DFT results

1. TaTiAl10 (space group R-3), -1% biaxial strain in the (11-20) plane: DFT (r2SCAN) a-axis lattice constant 4.959 angstrom, c lattice constant 26.33 angstrom, density ρ 4.393 g/cc, mean nearest-neighbour (NN) spacing 2.720 angstrom, shortest Ta nearest-neighbour distance 2.741 angstrom, longest Ta–neighbour distance in the first coordination sphere 2.890 angstrom
2. RuPN (space group Pmn21), Pmn21 order: DFT (r2SCAN) a-axis lattice constant 2.800 angstrom, b-axis lattice constant 4.546 angstrom, c lattice constant 5.429 angstrom, density ρ 7.019 g/cc, mean nearest-neighbour (NN) spacing 1.824 angstrom
3. Ti₇Te (space group Fm-3m), at a pressure of 12 GPa: DFT (r2SCAN) a-axis lattice constant 8.000 angstrom, density ρ 6.001 g/cc, mean nearest-neighbour (NN) spacing 2.829 angstrom, shortest Te nearest-neighbour distance 2.829 angstrom, longest Te–neighbour distance in the first coordination sphere 2.829 angstrom, ΔV/V -8.334 %
4. FePd6Sb (space group P4/mmm), +3% biaxial strain in the (001) plane: DFT (PBEsol) a-axis lattice constant 4.042 angstrom, c lattice constant 7.485 angstrom, density ρ 11.09 g/cc, mean nearest-neighbour (NN) spacing 2.726 angstrom, shortest Fe nearest-neighbour distance 2.698 angstrom, longest Fe–neighbour distance in the first coordination sphere 2.858 angstrom
5. In₂Sc₆CN (space group P4/mmm): DFT (r2SCAN) a-axis lattice constant 4.507 angstrom, c lattice constant 9.013 angstrom, density ρ 4.766 g/cc, mean nearest-neighbour (NN) spacing 2.434 angstrom
6. CuNi₄Nd (space group Cmmm), under biaxial strain of +0.75% in the (001) plane: DFT (PBEsol) a-axis lattice constant 4.862 angstrom, b-axis lattice constant 8.533 angstrom, c lattice constant 3.927 angstrom, density ρ 9.021 g/cc, mean nearest-neighbour (NN) spacing 2.474 angstrom, longest Nd–neighbour distance in the first coordination sphere 3.144 angstrom
7. Al₂GaScN₄ (space group Pm), Pm atomic arrangement with 62% mixed pairs: hybrid DFT (HSE06) a-axis lattice constant 5.095 angstrom, b-axis lattice constant 3.221 angstrom, c lattice constant 5.629 angstrom, density ρ 4.039 g/cc, mean nearest-neighbour (NN) spacing 1.913 angstrom
8. Sb₄Te₃ (space group R-3m): r²SCAN+D3(BJ) a-axis lattice constant 4.298 angstrom, c lattice constant 84.22 angstrom, density ρ 6.431 g/cc, mean nearest-neighbour (NN) spacing 2.999 angstrom; vs lab value: a = 4.275, c = 83.564 Å (293 K, diffraction)
9. MoZr₂Mg (space group P4/mmm), +2.25% axial strain in the [001] direction: DFT (r2SCAN) a-axis lattice constant 3.421 angstrom, c lattice constant 7.123 angstrom, density ρ 6.029 g/cc, mean nearest-neighbour (NN) spacing 2.938 angstrom, shortest Mo nearest-neighbour distance 2.866 angstrom, longest Mo–neighbour distance in the first coordination sphere 2.866 angstrom
10. carbon dioxide (space group Pbcn): HSE06+D3 a-axis lattice constant 4.862 angstrom, b-axis lattice constant 6.425 angstrom, c lattice constant 5.951 angstrom, density ρ 1.573 g/cc, mean nearest-neighbour (NN) spacing 1.162 angstrom; vs lab value: CO2 (solid, Pa-3): density = 1.594 g/cm³ (173 K)
11. In₂ScSe₄ (space group R-3m): r²SCAN+D3(BJ) a-axis lattice constant 4.041 angstrom, c lattice constant 40.72 angstrom, density ρ 5.108 g/cc, mean nearest-neighbour (NN) spacing 2.644 angstrom
12. LuSe₅ (space group Cmcm): r²SCAN+D3(BJ) a-axis lattice constant 3.858 angstrom, b-axis lattice constant 14.87 angstrom, c lattice constant 11.19 angstrom, density ρ 5.896 g/cc, mean nearest-neighbour (NN) spacing 2.608 angstrom, shortest Se nearest-neighbour distance 2.409 angstrom
13. W2S3 (space group P21/m), +0.5% biaxial strain in the (001) plane: DFT (r2SCAN) a-axis lattice constant 6.158 angstrom, b-axis lattice constant 3.230 angstrom, c lattice constant 8.658 angstrom, density ρ 9.177 g/cc, mean nearest-neighbour (NN) spacing 2.399 angstrom, shortest W nearest-neighbour distance 2.340 angstrom
14. Cr2Mn3Al (space group P4/mmm), at 5 GPa: DFT (r2SCAN) a-axis lattice constant 2.790 angstrom, c lattice constant 8.465 angstrom, density ρ 7.455 g/cc, mean nearest-neighbour (NN) spacing 2.381 angstrom, shortest Cr nearest-neighbour distance 2.336 angstrom, longest Cr–neighbour distance in the first coordination sphere 2.436 angstrom
15. Co₄IrZr (space group F-43m): DFT (PBEsol) a-axis lattice constant 6.687 angstrom, density ρ 11.53 g/cc, mean nearest-neighbour (NN) spacing 2.489 angstrom, shortest Ir nearest-neighbour distance 2.771 angstrom, longest Ir–neighbour distance in the first coordination sphere 2.895 angstrom
16. AgYBa₂O₄ (space group P4/mmm): hybrid DFT (HSE06) a-axis lattice constant 4.326 angstrom, c lattice constant 8.597 angstrom, density ρ 5.527 g/cc, mean nearest-neighbour (NN) spacing 2.275 angstrom, shortest O nearest-neighbour distance 2.006 angstrom, longest O–neighbour distance in the first coordination sphere 2.163 angstrom
17. ordered Hf₀.₅Zr₀.₅Ga (space group I-4m2): DFT (r2SCAN) (remark: doubtful: the cell may not be fully relaxed) a-axis lattice constant 3.846 angstrom, c lattice constant 20.25 angstrom, density ρ 9.071 g/cc
18. delafossite PdCoO2 (space group R-3m): DFT (r2SCAN) a-axis lattice constant 2.825 angstrom, c lattice constant 17.75 angstrom, density ρ 8.009 g/cc, mean nearest-neighbour (NN) spacing 1.919 angstrom, shortest Pd nearest-neighbour distance 2.000 angstrom, longest Pd–neighbour distance in the first coordination sphere 2.000 angstrom; vs lab value: a = 2.83, c = 17.743 Å (delafossite)
19. Sc₄PAsBi₂ (space group P2/m), under biaxial strain of -3% in the (010) plane: DFT (r2SCAN) a-axis lattice constant 6.690 angstrom, b-axis lattice constant 4.075 angstrom, c lattice constant 6.911 angstrom, density ρ 6.555 g/cc, mean nearest-neighbour (NN) spacing 2.708 angstrom, shortest P nearest-neighbour distance 2.625 angstrom
20. PdBaS₃ (space group P6₃/mmc): DFT (r2SCAN) a-axis lattice constant 6.681 angstrom, c lattice constant 6.025 angstrom, density ρ 4.847 g/cc, mean nearest-neighbour (NN) spacing 2.588 angstrom
21. ZrTi3B2 (space group P-1), +1.5% biaxial strain in the (100) plane: DFT (r2SCAN) a-axis lattice constant 5.515 angstrom, b-axis lattice constant 5.610 angstrom, c lattice constant 6.319 angstrom, density ρ 4.960 g/cc, mean nearest-neighbour (NN) spacing 2.196 angstrom, shortest Zr nearest-neighbour distance 2.494 angstrom
22. K₂H₄CoTe₂O₁₀ (space group P-1): DFT (PBEsol) (remark: doubtful) a-axis lattice constant 6.111 angstrom, b-axis lattice constant 6.450 angstrom, c lattice constant 6.930 angstrom, ⟨d⟩ from the Te site to its 4 NNs 1.895 angstrom
23. AuLuSi (space group P-6m2), +1.5% axial strain in the [0001] direction: DFT (r2SCAN) a-axis lattice constant 4.268 angstrom, c lattice constant 7.313 angstrom, density ρ 11.52 g/cc, mean nearest-neighbour (NN) spacing 2.650 angstrom, shortest Lu nearest-neighbour distance 2.926 angstrom, longest Lu–neighbour distance in the first coordination sphere 3.656 angstrom; vs lab value: unstrained AuLuSi (P-6m2): a = 4.267 Å (single crystal, single-crystal diffractometry)
24. Ni2GeO4 (space group Fd-3m): hybrid DFT (HSE06) a-axis lattice constant 8.228 angstrom, density ρ 6.057 g/cc, mean nearest-neighbour (NN) spacing 1.857 angstrom, shortest Ni nearest-neighbour distance 2.061 angstrom, longest Ni–neighbour distance in the first coordination sphere 2.061 angstrom; vs lab value: a = 8.221 Å (spinel)
25. ordered Mg₀.₂₅Cd₀.₇₅Te (space group I-42m), under biaxial strain of -1.5% in the (110) plane: hybrid DFT (HSE06) a-axis lattice constant 6.531 angstrom, c lattice constant 12.88 angstrom, density ρ 5.272 g/cc, mean nearest-neighbour (NN) spacing 2.794 angstrom, shortest Cd nearest-neighbour distance 2.822 angstrom, longest Cd–neighbour distance in the first coordination sphere 2.834 angstrom
26. RuCoCaGe₂ (space group I-4m2), +2.4% axial strain in the [001] direction: DFT (r2SCAN) a-axis lattice constant 4.068 angstrom, c lattice constant 10.45 angstrom, density ρ 6.630 g/cc, mean nearest-neighbour (NN) spacing 2.541 angstrom, shortest Ca nearest-neighbour distance 3.191 angstrom, longest Ca–neighbour distance in the first coordination sphere 3.312 angstrom
27. AuV₂ (space group C2/m), under biaxial strain of +0.5% in the (100) plane: DFT (r2SCAN) a-axis lattice constant 9.319 angstrom, b-axis lattice constant 3.187 angstrom, c lattice constant 6.227 angstrom, density ρ 11.27 g/cc, mean nearest-neighbour (NN) spacing 2.558 angstrom, shortest V nearest-neighbour distance 2.471 angstrom
28. ZnSc₂YN (space group P4/mmm): DFT (PBEsol) a-axis lattice constant 4.383 angstrom, c lattice constant 4.689 angstrom, density ρ 4.760 g/cc, mean nearest-neighbour (NN) spacing 2.404 angstrom
29. cobalt monoboride (space group Pnma): DFT (r2SCAN) a-axis lattice constant 5.116 angstrom, b-axis lattice constant 3.044 angstrom, c lattice constant 3.886 angstrom, density ρ 7.654 g/cc, mean nearest-neighbour (NN) spacing 1.951 angstrom, shortest Co nearest-neighbour distance 2.066 angstrom; vs lab value: a = 5.25, b = 3.042, c = 3.956 Å (powder X-ray diffraction, on the paper's own axes), density = 7.25 g/cm³ (orthorhombic)
30. MgCd2ZnO4 (space group Pmm2): r²SCAN+D3(BJ) a-axis lattice constant 3.720 angstrom, b-axis lattice constant 4.555 angstrom, c lattice constant 6.393 angstrom, density ρ 5.802 g/cc, mean nearest-neighbour (NN) spacing 2.136 angstrom
31. Sn2Pb2SeTe3 (space group Cmmm): DFT (r2SCAN) a-axis lattice constant 9.022 angstrom, b-axis lattice constant 12.72 angstrom, c lattice constant 4.511 angstrom, density ρ 7.144 g/cc, mean nearest-neighbour (NN) spacing 3.144 angstrom, shortest Sn nearest-neighbour distance 3.129 angstrom
32. Au₂Ta₂C (space group R-3m): DFT (r2SCAN) a-axis lattice constant 3.130 angstrom, c lattice constant 27.18 angstrom, density ρ 16.59 g/cc, mean nearest-neighbour (NN) spacing 2.440 angstrom